DFT results

| crystal | symmetry | case | method | remark | result | experimental value |
|---|---|---|---|---|---|---|
| PtCuAl3 | P3m1 | - | DFT (PBE) | - | formation energy per atom -0.60 eV per atom | - |
| SiGe7 | P-43m | - | PET-OMAD-S (machine-learned potential) | - | bulk elastic modulus 67 GPa | - |
| FeSb2 | Pnnm | - | DFT-LDA | doubtful | density of electronic states g(E) within roughly 0.2 eV on either side of the Fermi level 0.509 states/eV per atom | - |
| BaAl2TiO6 | R-3 | - | DFT (PBEsol) | - | conduction-band effective mass 2.30 m0 | - |
| ordered CdTe0.5Se0.5 | P-4m2 | - | DFT-LDA | doubtful: it includes the strain energy of another functional's geometry | E_mix (ref. CdTe and CdSe, both F-43m) 14.48 meV per atom | - |
| ZrTiGe2Si2(110) slab | F222 | 6.5 Å thick film | DFT (PBEsol) | - | mean nearest-neighbour distance 2.514 angstrom; slab thickness d between the centres of the outermost atoms 5.857 angstrom; shortest interatomic distance d_min 2.438 angstrom | - |
| chalcopyrite ZnGeAs2 | - | - | DFT (PBE) | - | volume 23.5 Å³ per atom | volume = 22.40 Å³/atom (diffraction) |
| CdHg3Se4 | P-42m | Mg substituting for Hg (site 2 of 2), under -0.5% of biaxial strain in the (001) plane, 1 in 12 | r2SCAN+D3(BJ) | - | computed energy separation between the highest filled and lowest empty states 0.000 eV | - |
| BP | P63/mmc | - | SCAN | doubtful: the gap is so narrow that the bands may be inverted | conduction-band effective mass 0.07 m0 | BP (zincblende, F-43m): electron mass = 0.67 m_e (300 K) |
| Ga4Al2N3P3 | Cm | C(N) defect (site 2 of 3), x_C = 16.7% | revTPSS | - | density of electronic states g(E) within roughly 0.4 eV on either side of the Fermi level 0.112 states/eV per atom | - |
| Ba2GeSe2S2 | P21/m | - | DFT (PBEsol) | - | formation energy per atom -1.43 eV per atom | - |
| ordered PtS0.5Se1.5 | P2/m | ultrathin sheet, layer count 2 | r2SCAN+D3(BJ) | - | ionisation energy 5.35 eV | - |
| ordered Al0.5In0.5N(11-20) slab | R-3m | 6.1 Å thick film | DFT-LDA | - | mean nearest-neighbour distance 1.964 angstrom; slab thickness d between the centres of the outermost atoms 4.931 angstrom; shortest interatomic distance d_min 1.887 angstrom | - |
| BaSr2Ti3O9 | P4/mmm | neutral Ba-on-Sr antisite, 30-atom cell | DFT (PBEsol) | - | average nearest-neighbor outward relaxation at the defect site 0.027 angstrom; largest displacement of a host atom 0.049 angstrom | - |
| SnSi2Ge3 | Cmc21 | - | DFT (PBEsol) | - | density ρ 4.663 g/cc; mean nearest-neighbour distance 2.432 angstrom; unit cell dimension a 12.07 angstrom; unit-cell parameter b 6.976 angstrom; c 6.643 angstrom; mean bond length at the Si site for 4-fold coordination 2.401 angstrom | - |
| GaAlNAs(11-20) slab | P3m1 | 7.0 Å thick film | DFT (PBEsol) | - | computed bandgap energy 0.91 eV | - |